Relaxed structures from a DFT study of S on N's site in Si2CN4 (Aea2)

They can include metastable forms and reference structures, such as a clean host or a free molecule. Learned potentials proposed many of the starting structures, and made any amorphous part.

A periodic cell (C12N47SSi24, charge -3), relaxed in HSE06 with forces of up to 0.11 eV/Å left:
84
Lattice="10.9346 0 0 5.4673 -6.963 -7.2743 5.4673 6.963 -7.2743" pbc="T T T"
C 16.385 0.016 -14.271
N 13.767 -1.193 -11.874
C 13.613 -0.006 -11.914
C 19.174 0.051 -11.885
N 13.481 1.188 -11.87
N 19.025 1.243 -11.873
N 19.31 -1.143 -11.839
Si 13.117 -4.176 -9.686
Si 10.391 -2.817 -9.694
Si 15.803 -2.738 -9.709
Si 16.976 2.804 -9.701
Si 11.405 2.869 -9.664
Si 14.218 4.097 -9.678
Si 7.621 -4.234 -9.633
C 16.298 0.036 -9.554
Si 8.617 4.404 -9.608
N 10.792 -1.173 -9.452
N 15.796 -1.053 -9.543
C 10.924 0.022 -9.46
N 16.782 1.127 -9.532
N 11.064 1.214 -9.411
N 8.898 -3.178 -8.957
N 7.533 3.144 -8.954
N 11.619 -3.773 -8.929
N 17.122 -3.44 -8.939
N 14.33 -3.222 -8.933
N 12.941 3.211 -8.93
N 15.671 3.605 -8.948
N 10.212 3.861 -8.939
Si 6.014 -4.097 -7.355
Si 11.464 -4.132 -7.252
Si 8.725 -2.831 -7.291
Si 14.197 -2.807 -7.265
Si 7.655 2.8 -7.284
Si 16.037 4.148 -7.296
Si 10.365 4.173 -7.268
Si 13.167 2.89 -7.25
N 6.072 5.431 -7.231
S 16.258 -6.045 -7.149
N 13.81 -1.154 -7.064
C 8.282 0 -7.071
C 13.671 0.039 -7.063
N 8.197 1.192 -7.062
N 11.137 -5.767 -6.99
N 8.387 -1.195 -7.027
N 13.524 1.232 -7.025
N 10.731 5.799 -6.925
N 7.492 -3.727 -6.5
N 12.967 -3.738 -6.497
N 10.235 -3.182 -6.51
N 15.696 -3.159 -6.503
N 6.108 2.902 -6.515
N 11.631 3.233 -6.513
N 8.874 3.753 -6.503
N 14.41 3.856 -6.531
Si 8.695 4.141 -4.854
Si 7.626 -4.141 -4.85
Si 13.165 -4.075 -4.811
Si 4.909 -2.8 -4.826
Si 10.385 -2.808 -4.836
Si 5.976 2.765 -4.827
Si 11.481 2.854 -4.831
Si 14.21 4.17 -4.847
N 5.402 -1.186 -4.645
N 10.724 -1.163 -4.619
C 10.913 0.024 -4.629
N 11.072 1.212 -4.633
C 5.471 0.001 -4.511
N 5.577 1.186 -4.344
N 6.125 -3.777 -4.071
N 11.62 -3.762 -4.102
N 8.868 -3.188 -4.094
N 3.397 -3.066 -4.056
N 7.499 3.157 -4.086
N 12.997 3.185 -4.093
N 4.794 3.805 -4.101
N 10.222 3.808 -4.103
C 8.232 -0.031 -2.18
N 7.962 1.139 -2.189
N 8.482 -1.203 -2.14
N 2.755 -1.047 -2.007
N 2.205 1.243 -1.804
C 1.945 -0.065 -1.47
C 0.931 -0.354 -0.566

A periodic cell (C12N47SSi24, charge -1), relaxed in DD-RSH-CAM with forces of up to 0.16 eV/Å left:
84
Lattice="10.9346 0 0 5.4673 -6.963 -7.2743 5.4673 6.963 -7.2743" pbc="T T T"
C 16.4 0.023 -14.296
N 13.804 -1.174 -11.909
N 19.312 -1.146 -11.877
C 13.632 0.006 -11.917
C 19.151 0.039 -11.903
N 13.464 1.187 -11.884
N 18.986 1.22 -11.887
Si 13.128 -4.161 -9.665
Si 10.393 -2.81 -9.667
Si 15.822 -2.777 -9.695
Si 16.953 2.784 -9.695
Si 11.402 2.858 -9.658
Si 14.188 4.121 -9.677
Si 7.641 -4.221 -9.629
Si 8.633 4.311 -9.604
N 15.948 -1.113 -9.516
C 10.894 0.025 -9.455
C 16.341 0.008 -9.533
N 16.723 1.131 -9.513
N 10.721 -1.156 -9.437
N 11.068 1.207 -9.427
N 11.634 -3.745 -8.908
N 17.116 -3.55 -8.926
N 8.91 -3.24 -8.916
N 14.351 -3.224 -8.903
N 7.502 3.15 -8.923
N 12.921 3.241 -8.915
N 15.638 3.59 -8.94
N 10.196 3.835 -8.912
N 5.929 5.468 -7.624
Si 6.008 -4.019 -7.296
Si 8.742 -2.825 -7.264
Si 7.679 2.797 -7.257
Si 15.969 4.079 -7.325
Si 11.471 -4.13 -7.239
Si 14.185 -2.78 -7.248
Si 13.156 2.882 -7.25
Si 10.387 4.181 -7.246
S 5.392 -6.032 -7.073
N 8.411 -1.183 -7.065
N 13.833 -1.13 -7.072
C 8.238 -0.005 -7.062
C 13.673 0.053 -7.072
N 11.157 -5.77 -7.011
N 8.072 1.172 -7.011
N 13.51 1.235 -7.038
N 10.721 5.815 -6.973
N 7.493 -3.711 -6.479
N 12.965 -3.718 -6.477
N 10.235 -3.199 -6.487
N 15.683 -3.149 -6.471
N 6.167 3.105 -6.469
N 11.647 3.253 -6.489
N 8.893 3.756 -6.489
N 14.417 3.84 -6.515
Si 7.636 -4.133 -4.824
Si 13.147 -4.095 -4.804
Si 4.899 -2.783 -4.791
Si 10.386 -2.806 -4.822
Si 5.991 2.808 -4.797
Si 11.481 2.836 -4.825
Si 8.716 4.147 -4.832
Si 14.204 4.168 -4.822
N 5.32 -1.163 -4.589
N 10.718 -1.161 -4.612
C 5.456 0.018 -4.554
C 10.919 0.015 -4.643
N 11.106 1.192 -4.646
N 5.612 1.198 -4.488
N 6.13 -3.753 -4.059
N 11.621 -3.749 -4.075
N 8.873 -3.189 -4.076
N 7.502 3.199 -4.056
N 12.991 3.178 -4.062
N 4.783 3.806 -4.071
N 10.225 3.77 -4.08
N 3.39 -3.107 -4.026
C 8.232 -0.014 -2.188
N 7.973 1.149 -2.2
N 8.491 -1.18 -2.145
N 2.758 -1.094 -2.033
N 2.263 1.171 -1.921
C 2.09 -0.072 -1.616
C 0.883 -0.368 -0.605

A periodic cell (C12N47SSi24, charge -2, net moment 1 μB), relaxed in DD-RSH-CAM with forces of up to 0.17 eV/Å left:
84
Lattice="10.9346 0 0 5.4673 -6.963 -7.2743 5.4673 6.963 -7.2743" pbc="T T T"
C 16.397 0.016 -14.3
N 13.817 -1.173 -11.907
N 19.318 -1.147 -11.866
C 13.63 0.004 -11.928
C 19.154 0.036 -11.9
N 13.457 1.185 -11.892
N 18.979 1.217 -11.888
Si 13.131 -4.16 -9.668
Si 10.394 -2.815 -9.672
Si 15.826 -2.77 -9.698
Si 16.949 2.8 -9.687
Si 11.402 2.865 -9.657
Si 14.198 4.115 -9.675
Si 7.64 -4.242 -9.624
Si 8.612 4.339 -9.6
N 10.736 -1.158 -9.45
N 15.918 -1.098 -9.541
C 10.906 0.025 -9.465
C 16.321 0.02 -9.548
N 16.71 1.14 -9.523
N 11.079 1.206 -9.434
N 11.637 -3.748 -8.909
N 17.127 -3.512 -8.925
N 8.912 -3.225 -8.925
N 14.351 -3.216 -8.908
N 7.505 3.137 -8.925
N 12.923 3.241 -8.915
N 15.644 3.606 -8.934
N 10.192 3.834 -8.916
N 5.975 5.477 -7.441
Si 6.005 -4.039 -7.308
Si 8.741 -2.831 -7.271
Si 7.663 2.794 -7.259
Si 16.01 4.139 -7.311
Si 10.378 4.172 -7.251
Si 11.472 -4.135 -7.242
Si 14.187 -2.785 -7.248
Si 13.167 2.893 -7.247
S 5.366 -6.022 -7.123
N 8.433 -1.186 -7.057
N 13.823 -1.131 -7.077
C 8.264 -0.007 -7.066
C 13.667 0.052 -7.076
N 11.164 -5.778 -7.019
N 8.108 1.171 -7.029
N 13.505 1.234 -7.045
N 10.717 5.809 -6.969
N 7.489 -3.702 -6.482
N 12.964 -3.721 -6.478
N 10.234 -3.209 -6.488
N 15.684 -3.143 -6.476
N 6.142 3.025 -6.481
N 11.648 3.251 -6.492
N 8.888 3.747 -6.489
N 14.421 3.844 -6.515
Si 7.628 -4.133 -4.833
Si 13.149 -4.094 -4.801
Si 4.896 -2.788 -4.796
Si 10.386 -2.812 -4.823
Si 5.989 2.793 -4.807
Si 11.484 2.837 -4.825
Si 8.712 4.146 -4.838
Si 14.209 4.163 -4.828
N 11.103 1.19 -4.658
N 5.317 -1.167 -4.588
N 10.714 -1.163 -4.627
C 10.919 0.013 -4.649
C 5.46 0.012 -4.526
N 5.629 1.188 -4.431
N 11.621 -3.752 -4.076
N 6.13 -3.75 -4.057
N 8.873 -3.198 -4.078
N 7.498 3.201 -4.058
N 12.991 3.182 -4.066
N 4.786 3.795 -4.074
N 10.222 3.768 -4.082
N 3.392 -3.11 -4.029
N 8.469 -1.183 -2.168
C 8.229 -0.015 -2.199
N 7.979 1.152 -2.206
N 2.728 -1.095 -2.032
N 2.267 1.181 -1.901
C 2.014 -0.077 -1.562
C 0.92 -0.337 -0.61

A periodic cell (C12N47SSi24, charge -3), relaxed in DD-RSH-CAM with forces of up to 0.18 eV/Å left:
84
Lattice="10.9346 0 0 5.4673 -6.963 -7.2743 5.4673 6.963 -7.2743" pbc="T T T"
C 16.394 0.008 -14.307
N 13.829 -1.169 -11.904
N 19.33 -1.141 -11.865
C 13.633 0.006 -11.941
C 19.159 0.04 -11.902
N 13.463 1.188 -11.902
N 18.971 1.219 -11.887
Si 13.127 -4.157 -9.673
Si 10.389 -2.821 -9.681
Si 15.822 -2.758 -9.699
Si 16.95 2.816 -9.687
Si 11.411 2.864 -9.661
Si 14.21 4.115 -9.672
Si 7.629 -4.258 -9.621
C 16.295 0.035 -9.561
Si 8.602 4.369 -9.59
N 10.763 -1.165 -9.47
N 15.876 -1.079 -9.549
C 10.931 0.017 -9.484
N 16.694 1.151 -9.544
N 11.106 1.197 -9.45
N 11.632 -3.754 -8.913
N 17.13 -3.468 -8.921
N 8.905 -3.195 -8.94
N 14.345 -3.213 -8.913
N 7.509 3.123 -8.931
N 12.934 3.233 -8.917
N 15.657 3.627 -8.932
N 10.199 3.819 -8.924
Si 6.007 -4.06 -7.322
Si 8.74 -2.828 -7.283
Si 7.649 2.8 -7.261
Si 10.367 4.164 -7.265
Si 16.035 4.168 -7.288
N 6.034 5.461 -7.254
Si 11.468 -4.141 -7.246
Si 14.189 -2.795 -7.25
Si 13.164 2.894 -7.243
S 5.365 -6.023 -7.139
N 13.816 -1.139 -7.073
C 8.284 0.001 -7.069
C 13.66 0.045 -7.077
N 13.494 1.226 -7.054
N 11.16 -5.785 -7.023
N 8.449 -1.18 -7.047
N 8.135 1.178 -7.042
N 10.727 5.8 -6.974
N 7.487 -3.685 -6.486
N 12.963 -3.731 -6.481
N 10.234 -3.209 -6.494
N 15.685 -3.141 -6.481
N 6.117 2.951 -6.493
N 11.638 3.246 -6.495
N 8.887 3.737 -6.487
N 14.415 3.83 -6.513
Si 7.633 -4.131 -4.846
Si 13.154 -4.089 -4.799
Si 4.899 -2.798 -4.799
Si 10.389 -2.811 -4.828
Si 5.982 2.78 -4.816
Si 11.482 2.845 -4.821
Si 8.704 4.148 -4.845
Si 14.206 4.162 -4.837
C 10.918 0.017 -4.652
N 11.093 1.194 -4.665
N 5.325 -1.174 -4.599
N 10.714 -1.161 -4.643
C 5.466 0.003 -4.514
N 5.638 1.177 -4.397
N 6.141 -3.751 -4.06
N 11.624 -3.747 -4.081
N 8.876 -3.195 -4.08
N 7.489 3.205 -4.062
N 12.985 3.198 -4.074
N 4.781 3.783 -4.08
N 10.216 3.778 -4.085
N 3.4 -3.113 -4.032
N 8.457 -1.182 -2.177
C 8.229 -0.012 -2.205
N 7.981 1.155 -2.213
N 2.725 -1.098 -2.002
N 2.242 1.204 -1.867
C 1.948 -0.085 -1.493
C 0.935 -0.343 -0.587
